DFT results

At the LAK level, GeTiO3 (space group Pm-3m) shows a bulk modulus K of 187 GPa.

According to PBEsol, Ge1 Hf1 O4 (space group Cmmm, no. 65) has a bulk modulus K of 228 GPa. Experimentally, Ge1 Hf1 O4 (I41/a) has a bulk modulus of 242 GPa (high-pressure angle-dispersive powder X-ray diffraction).

At the PET-OMAD-S (machine-learned potential) level, Al1 In2 N4 Sc1 (space group Cmmm, no. 65) shows a bulk modulus K of 199 GPa.

At the PW91 level, Mn (space group Im-3m, no. 229) (remark: not the ground state) shows a bulk modulus K of 247 GPa. Measurements on Mn (I-43m) find a bulk modulus of 118 GPa (293 K).

According to PBEsol, SnSiO4 (space group P-421m) has a bulk modulus K of 228 GPa.

According to SevenNet-l3i5 (machine-learned potential), L12 ScGa3 has a bulk modulus K of 67 GPa.

According to MACE-MPA-0 (machine-learned potential), C4 Mg3 Ru1 (space group Immm, no. 71) has a bulk modulus K of 106 GPa.

According to MACE-MPA-0 (machine-learned potential), Cd2SbTaAs4 (space group Pmm2) has a bulk modulus K of 51 GPa.

According to r²SCAN+D3(BJ), Ca2 F6 Sr1 (space group I4/mmm, no. 139) has a bulk modulus K of 86 GPa.

According to SevenNet-0 (machine-learned potential), ordered Ta0.5Nb0.5C (space group P-6m2, no. 187) has a bulk modulus K of 239 GPa.

According to PBEsol, Pt1 Ru5 (space group P-6m2, no. 187) has a bulk modulus K of 335 GPa.

According to PET-MAD-S 1.6 (machine-learned potential), Bi3 Li1 Na2 S6 (space group P2/m, no. 10) has a bulk modulus K of 63 GPa.

At the PBEsol level, Cr1 N3 Ti2 (space group C2/m, no. 12) shows a bulk modulus K of 295 GPa.

At the PBEsol level, B2CS (space group R3m) shows a bulk modulus K of 149 GPa.

At the Stillinger-Weber (force field) level, HgZnSe2 (space group P63mc) shows a bulk modulus K of 59 GPa.

According to SevenNet-l3i5 (machine-learned potential), Cd4 Mn1 S5 (space group P3m1, no. 156) has a bulk modulus K of 55 GPa.

According to PET-OMat-S (machine-learned potential), Ag1 Fe1 Nd1 Si3 (space group P-6m2, no. 187) has a bulk modulus K of 97 GPa.

At the LDA level, h-ScN shows a bulk modulus K of 183 GPa. Experiment gives ScN (Fm-3m) a bulk modulus of 221 GPa (powder, synchrotron XRD in a diamond anvil cell to 53.9 GPa).

At the PET-OMAD-S (machine-learned potential) level, ordered InAs0.25P0.75 (space group Cc, no. 9) shows a bulk modulus K of 61 GPa.

According to AM05, rock-salt HfN (space group Fm-3m, no. 225) has a bulk modulus K of 294 GPa. As measured, HfN (Fm-3m) has a bulk modulus of 306 GPa (rock salt).

At the MACE-MPA-0 (machine-learned potential) level, cubic NbN shows a bulk modulus K of 335 GPa. When it is measured, the bulk modulus is 292 GPa (single crystal, from measured single-crystal elastic constants).

At the PET-MAD-S 1.6+D3(BJ) (machine-learned potential) level, GeSSe (space group P3m1) shows a bulk modulus K of 39 GPa.

At the GFN1-xTB (tight binding) level, In6P5As (space group P3m1) shows a bulk modulus K of 65 GPa.

At the PET-OMAD-S+D3(BJ) (machine-learned potential) level, Au1 K1 S3 Zr1 (space group Cmcm, no. 63) shows a bulk modulus K of 48 GPa.

According to PET-OMat-S (machine-learned potential), Mn1 Ni6 Pt1 (space group Fm-3m, no. 225) has a bulk modulus K of 199 GPa.

According to r2SCAN, Ge1 Ru1 (space group Pm-3m, no. 221) has a bulk modulus K of 235 GPa.

At the MACE-MPA-0 (machine-learned potential) level, Al1 As3 Ga1 In1 (space group P3m1, no. 156) (keeping the InGaAlSb3 lattice) shows a bulk modulus K of 19 GPa.

At the SevenNet-l3i5 (machine-learned potential) level, L12 Fe3Pt (space group Pm-3m) shows a bulk modulus K of 161 GPa.

At the PBE level, L12 FePt3 (space group Pm-3m, no. 221) (remark: not the ground state) shows a bulk modulus K of 228 GPa.

At the PET-OMAD-S (machine-learned potential) level, S6 Te1 W1 (space group R-3, no. 148) shows a bulk modulus K of 56 GPa.

According to PET-MAD-S 1.6 (machine-learned potential), palmierite-type Sr3V2O8 has a bulk modulus K of 90 GPa.

According to PBEsol, ZrMoN2 (space group P-6m2) has a bulk modulus K of 252 GPa.